| crystal | space group | system | theory | remark | result | measured |
|---|---|---|---|---|---|---|
| Xe | Im-3m | - | SCAN+rVV10 | - | energy relative to the hcp structure 10.04 meV/atom | - |
| ZrTi2SnS8 (zirconium titanium tin sulfide) | C2/m, No. 12 | - | r2SCAN | - | density of states within about 0.4 eV of the Fermi level 0.124 states/eV per atom | - |
| intermetallic Fe5Pb | P-3m1, No. 164 | - | SCAN | - | magnetic moment 2.24 μB per atom | - |
| Mg2LiAlTe4 (magnesium lithium aluminum telluride) | I-42m, No. 121 | - | SevenNet-0 (machine-learned potential) | without LO-TO splitting | highest zone-center phonon 292 cm⁻¹ | - |
| carbon dioxide | P42/mnm, No. 136 | 4 GPa | HSE06+D3 | - | change in volume -21.74 % | - |
| MgC2 | P42/mnm | +3% biaxial strain in the (100) plane | HLE17 | - | electron effective mass 0.52 electron masses | - |
| dichromium boride | I4/mcm, No. 140 | 3 GPa | PET-OMat-S (machine-learned potential) | - | volume 9.3 Å³ per atom | Cr2B (I4/mcm) at ambient pressure: volume 9.67 Å³/atom (diffraction) |
| FrKNaAuTe2 | P3m1, No. 156 | using the FrKAgAuTe2 cell parameters | HSE06 | - | theoretical smallest direct gap 0.226 eV | - |
| intermetallic Co2Pd3Pt3 | Fmmm, No. 69 | - | MACE-MPA-0 (machine-learned potential) | not the ground state | shear modulus (Hill average) 83.44 GPa; Young's modulus (Hill average) 219.9 GPa; highest zone-centre vibration of the computed cell 235.0 cm⁻¹; Poisson's ratio (Hill average) 0.318; longitudinal speed of sound in a polycrystal 4.633 km/s; transverse speed of sound in a polycrystal 2.396 km/s | - |
| intermetallic Hf2Ir2Zn | P4/mbm, No. 127 | - | SCAN | doubtful: it includes the strain energy of another functional's geometry | formation energy -0.78 eV per atom | - |
| C6F8O4 | P-1, No. 2 | 1.5 GPa | TPSSh | - | theoretical band gap 3.94 eV | - |
| intermetallic Pd2CuSn | P4/mmm, No. 123 | - | PBEsol | - | bulk modulus 166 GPa | - |
| vanadium dioxide | C2/m, No. 12 | - | HISS | - | volume 10.2 Å³ per atom | VO2 (P21/c): volume 9.84 Å³/atom (diffraction) |
| silver gallium sulfide | R3m, No. 160 | - | HSEsol | - | onset of strong absorption (10 per μm) 3.060 eV; reflectance at 589 nm 26.20 %; refractive index at 589 nm 3.095; extinction coefficient at 589 nm 0.074; refractive index at 193 nm 2.298; extinction coefficient at 193 nm 1.598 | AgGaS2 (chalcopyrite, I-42d): refractive index 2.4 |
| intermetallic ScTi2Mn3 | P4/mmm, No. 123 | - | MS-B86bl | doubtful | density of states within about 0.2 eV of the Fermi level 0.979 states/eV per atom; spin polarisation near the Fermi level -75.63 %; largest spin moment on one atom 1.634 μB | - |
| InAlS2 (indium aluminum sulfide) | Cm, No. 8 | - | PBEsol | - | lowest optical phonon at the zone centre (negative if imaginary) 28.99 cm⁻¹ | - |
| intermetallic Fe7Co2Al3 | Immm, No. 71 | Immm ordered phase, 33% dissimilar pairs | r2SCAN | doubtful: it includes the strain energy of another functional's geometry | energy relative to the Immm order with 67% unlike pairs -70.95 meV/atom | - |
| rocksaline MgMoN2 | - | uniaxial strain ε = -0.5% along [11-20] | HSE06 | - | electron effective mass 0.51 electron masses | - |
| iron(II) fluoride | I4/mmm, No. 139 | - | r2SCAN | - | magnetic moment 0.00 μB per atom | FeF2 (amorphous): saturation moment per atom 1.3 μB (film, approximate; saturated at high field, below 21 K, magnetization) |
| C14H12O8S4 | P-1, No. 2 | -1% equibiaxial strain in (001) | r2SCAN+D3(BJ) | - | hole mass (harmonic mean over directions) 2.095 m_e | - |
| TiVB2 (titanium vanadium boride) | P21/c, No. 14 | - | r2SCAN | - | density of states within about 0.4 eV of the Fermi level 0.405 states/eV per atom | - |
| Zn4Be3Se3Te4 | R3m, No. 160 | - | vdW-DF2 | - | hole mass (harmonic mean over directions) 0.315 m_e | - |
| AuRhO2 (gold rhodium oxide) | R-3m, No. 166 | +1.8% shear, axes [1-100] and [0001] | PBEsol | - | onset of strong absorption (10 per μm) 1.216 eV; reflectance at 589 nm 39.22 %; refractive index at 589 nm 3.065; extinction coefficient at 589 nm 1.909; refractive index at 193 nm 1.866; extinction coefficient at 193 nm 1.309 | - |
| BaCF | C2/m | +1.5% shear strain between [100] and [010] | PBEsol | doubtful | electron effective mass 0.90 electron masses | - |